Computed values

Ge1 Pt1 (space group F-43m) | DFT (LDA) | formation energy per atom -0.1 eV per atom; vs lab value: Ge1 Pt1 (Pnma): formation enthalpy = -91 kJ/mol, or -0.47 eV per atom (by direct synthesis calorimetry)
cubic SrF2 (space group Fm-3m) | AM05 | theoretical Eg (direct) 7.074 eV
hexagonal close-packed Rh, pressure: 6 GPa | DFT (r2SCAN) | lowest optical phonon frequency at Γ (imaginary shown as negative) 158.1 cm^-1
ordered Hf0.5Zr0.5SiO4 (space group I-4) | DFT-PBE | low-frequency dielectric constant 16
Al1 Ir1 Ni1 Pt1 (space group R3m) | DFT (r2SCAN) | DOS near EF (about ±0.2 eV) 0.917 states/eV per atom
Ge1 Pb1 S2 (space group Pmc2_1), ε_[100] = -1.5%, uniaxial | optB88-vdW | electron effective mass 0.62 mₑ
ilmenite MgSnO3 | r²SCAN+D3(BJ) | Hill shear modulus 86.80 GPa | E_Hill 221.4 GPa | elastic modulus C11 313.7 GPa | elastic modulus C12 132.4 GPa | elastic modulus C13 88.46 GPa
SiGe7 (space group P3m1), -4.5% uniaxial strain along [0001] | DFT (LDA) (remark: without LO-TO splitting) | ω_max(Γ) 418 cm^-1
Na2CaSe2 (space group Ibam) | DFT-PBEsol (remark: doubtful) | hole eff. mass (directional harmonic avg.) 0.816 mₑ
Fe2 Mn1 Ni9 (space group P-3m1) | DFT-PBEsol | formation energy per atom -0.1 eV per atom
Rb2VO3 (space group Cmce) | PBE+U | mean atomic volume 21 Å³ per atom
Fe3B (space group Cmcm), on the lattice of Re3B | DFT-PBEsol | mean nearest-neighbour (NN) spacing 2.204 angstrom | avg. NN distance at the Fe site (2 neighbors) 2.206 angstrom
Co1 Rh1 (space group R-3m) | DFT (r2SCAN) | total magnetic moment per atom 1.4 μB/atom
Rb2NiTe2 (space group Immm), -1% uniaxial strain along [010] | DFT-PBE | lowest optical phonon frequency at Γ (imaginary shown as negative) 41.66 cm^-1
tetragonal WO3 (space group P4/nmm), (001)-plane biaxial strain: +1.5% | GW (G0W0 from PBE) | theoretical Eg (direct) 1.024 eV; vs lab value: unstrained WO3 (P21/c): smallest direct gap = 3.5 eV (direct optical gap, photoelectrochemical)
ordered MoS0.25Se1.75 (space group Pm) | PBE+D3(BJ) | cell length a 5.643 angstrom | unit-cell parameter b 3.259 angstrom | cell length c 12.65 angstrom | density 6.916 g/cc | mean nearest-neighbour (NN) spacing 2.493 angstrom | conventional unit cell angle β 90.01 deg
Nb1 O5 Ta1 (space group Immm), pressure: 1.5 GPa | DFT-PBE | mean atomic volume 14 Å³ per atom
Ir1 Ru1 (space group Pm-3m) | WC | DOS near EF (about ±0.2 eV) 1.927 states/eV per atom | average Fermi velocity 3.126 10⁵ m/s | spin polarization near the Fermi level 9.05 % | largest single-site spin moment (m_max) 0.504 μ_B
Hf3 N8 Si3 (space group P-6) | PET-OMAD-S+D3(BJ) (machine-learned potential) | mean atomic volume 13 Å³ per atom
wurtzite AlAs (space group P63mc) | DFT (LDA) | lowest optical phonon frequency at Γ (imaginary shown as negative) 67.86 cm^-1 | orientationally averaged electronic relative permittivity εr,∞ 9.471; vs lab value: AlAs (F-43m): electronic permittivity = 8.16
Mo1 Si4 Ti2 V1 (space group Pmmm) | DFT (r2SCAN) | DOS near EF (about ±0.2 eV) 0.550 states/eV per atom
Bi3SbTe6 (space group Cm), -2% biaxial strain in the (100) plane | PBE+D3(BJ) | theoretical Eg (direct) 0.253 eV
ZnGeO3 (space group Cm) | DFT (r2SCAN) (remark: doubtful: the gap is so narrow that the bands may be crossed or inverted) | theoretical band gap 0.1 eV
ZnSe (space group F-43m), on the lattice of ZnS | PBE0@PBE | theoretical Eg (direct) 3.876 eV; vs lab value: unstrained ZnSe (wurtzite, P63mc): band gap = 2.8 eV (300 K, direct)